First-principles data

| compound | space group | case | method | remark | result | experiment |
|---|---|---|---|---|---|---|
| Ge<sub>13</sub>C | I-4m2, #119 | biaxially strained by +2% in the (001) plane, cell otherwise fixed | r²SCAN | - | softest optical mode frequency at q = 0 (negative if unstable) 51.39 cm⁻¹ | - |
| In<sub>2</sub>B<sub>2</sub>AsP<sub>3</sub> | Pm, #6 | - | LDA | - | formation energy 0.03 eV atom⁻¹ | - |
| RhPdZnAl | P4mm, #99 | uniaxial strain ∥ [110]: -1.5% | HSE | - | density of states within about 0.2 eV of the Fermi energy 0.245 states/eV per atom; Fermi-surface average of v<sub>F</sub> 7.299 10⁵ m/s; strain energy E<sub>s</sub> 2.062 meV per atom; axial stress under uniaxial loading (tensile positive) -3.047 GPa | - |
| SrZnHgAl2 | Cmcm | - | PET-OMAD-S (machine-learned potential) | - | Hill-averaged shear modulus G<sub>H</sub> 29.84 GPa; E<sub>Hill</sub> 76.50 GPa; highest zone-center phonon frequency of the computed cell 259.8 cm⁻¹; E<sub>mix</sub> (ref. SrZn<sub>2</sub>Al<sub>2</sub> and SrHg<sub>2</sub>Al<sub>2</sub>, both I4/mmm) -6.274 meV per atom; Poisson's ratio (Hill) 0.282; longitudinal sound speed in the polycrystalline material 3.937 km/s | - |
| SrMgSb | I4/mmm, #139 | pressurized to 8 GPa | PBEsol+D3 | - | volume 24.4 Å^3/atom | - |
| delafossite YCuO2 | R-3m | - | HSE | - | calculated E<sub>g</sub> 3.93 eV | YCuO2 (phase not stated): optical gap = 3.5 eV |
| Nb<sub>2</sub>Mo<sub>2</sub>SSe<sub>7</sub> | P3m1, #156 | - | HSE | doubtful: it includes the strain energy of another functional's geometry | formation energy -0.85 eV atom⁻¹ | - |
| ordered CdSe<sub>0.8</sub>Te<sub>0.2</sub> | R3m, #160 | - | r²SCAN | - | directionally averaged hole effective mass (harmonic mean) 0.280 m₀ | - |
| β-NiMn | - | uniaxial strain ∥ [110]: +0.8% | LDA | - | volume 11.4 Å^3/atom | unstrained NiMn (Pm-3m): volume = 13.23 Å³/atom (diffraction) |
| LaAgIn3 | I4mm | - | BEEF-vdW | - | volume 27.0 Å^3/atom | - |
| BaAuH<sub>3</sub> | R3m, #160 | - | GGA-PBEsol | - | formation energy -0.38 eV atom⁻¹ | - |
| CrB-type NiB | - | under +4.5% shear between [010] and [100] | BEEF-vdW | - | density of states within about 0.2 eV of the Fermi energy 0.311 states/eV per atom; Fermi-surface average of v<sub>F</sub> 4.377 10⁵ m/s; strain energy E<sub>s</sub> 6.523 meV per atom; tangential stress 5.700 GPa | - |
| Ca<sub>2</sub>AlBiO<sub>6</sub> | R3, #146 | - | HSE | - | calculated E<sub>g</sub> 3.47 eV | - |
| CrRu<sub>2</sub>Si | R-3m, #166 | - | PBEsol+DMFT | - | largest paramagnetic-state d-shell local moment at long times 2.332 μ_B; largest instantaneous d-shell moment m<sub>inst</sub> 2.780 μ_B | - |
| In<sub>2</sub>AlAs<sub>2</sub>Sb | P3m1, #156 | - | HSE | - | volume 28.7 Å^3/atom | - |
| K2HfCl2Br4 | C2/m | - | GGA-PBEsol | doubtful | electron band mass 1.46 m₀ | - |